First-principles data

formula	space group	method	volume per atom [Å3/atom]	lab value
ZrP	Fm-3m	GGA-PBEsol	17.9	volume = 18.30 Å³/atom (diffraction)
trigonal gallium aluminum nitride (GaAl2N3)	No. 156	GGA-PBEsol	10.8	-